Computed values

Compound & Symmetry & experiment & Method & Result \\
\hline
PdSe$_2$O$_5$ & C2/c & volume 14.49 Å³/atom (193 K, diffraction) & r2SCAN+rVV10 & average volume per atom 14 Å³/atom \\
LaYZr$_2$ & P4mm & - & r²SCAN & bulk modulus B 40 GPa \\
Mo$_2$Rh$_5$Pt & Amm2 & - & r²SCAN & interband ε$_2$ at 3 eV 33; interband ε$_2$ at 5 eV 8.2 \\
VPd$_{14}$Pt & P4/mmm & - & r²SCAN & density of states at the Fermi level 1.22 per eV per atom \\
CdZnO2 & Cmc21 & - & r²SCAN & second-order elastic constant C$_{44}$ 51.1 GPa; second-order elastic constant C$_{55}$ 38.5 GPa; second-order elastic constant C$_{66}$ 12.4 GPa \\
Zn2GeS4 & I-42m & - & r2SCAN shifted to the HSE06 gap & n$_{⊥c}$ (λ = 589 nm) 2.44; n (E ∥ c, λ = 589 nm) 2.42 \\
RbGe$_3$As$_3$ & Pnma & - & r2SCAN+rVV10 & density-of-states mass of conduction electrons 0.96 mₑ; effective density of states in the conduction band at 300 K 2.4e+19 cm⁻³; energy separation between the two lowest conduction bands 0.00 eV; valence-band hole effective mass 0.83 mₑ; valence-band density-of-states effective mass 1.3 mₑ; hole effective density of states (Nv) at 300 K 3.8e+19 cm⁻³ \\
Ni14IrGe & Amm2 & - & r²SCAN & net magnetization 0.6 μ_B/atom \\
LiBaSbSe$_3$ & Pbam & - & r2SCAN+rVV10 & energy above hull (E$_{hull}$) 0.0 meV/atom; cohesive energy E$_c$ 3.77 eV atom⁻¹; calculated density 4.75 g/cc; ΔH$_f$ (incl. SOC) -1.311 eV atom⁻¹ \\
BaTiF$_6$ & R-3 & - & r²SCAN & calculated minimum direct energy gap 5.57 eV \\
BaIrP & Cmce & - & r²SCAN & minimum iridium–phosphorus bond distance d$_{min}$ 2.24 angstrom; minimum barium–phosphorus bond distance d$_{min}$ 3.38 angstrom \\
Na$_5$LiO$_2$Se & P4/mmm & - & r²SCAN & average volume per atom 19 Å³/atom \\
AgAs$_3$S$_5$ & C2/m & - & r²SCAN & calculated minimum direct energy gap 0.48 eV \\
SrCaPtAl & R3m & - & r2SCAN+rVV10 & density of states at the Fermi level 0.72 per eV per atom \\
Sr$_3$Ga$_2$Si$_2$ & Immm & - & r²SCAN & average volume per atom 27 Å³/atom \\
HgPSeS$_2$ & P-1 & - & HSE & calculated band gap E$_g$ 2.3 eV \\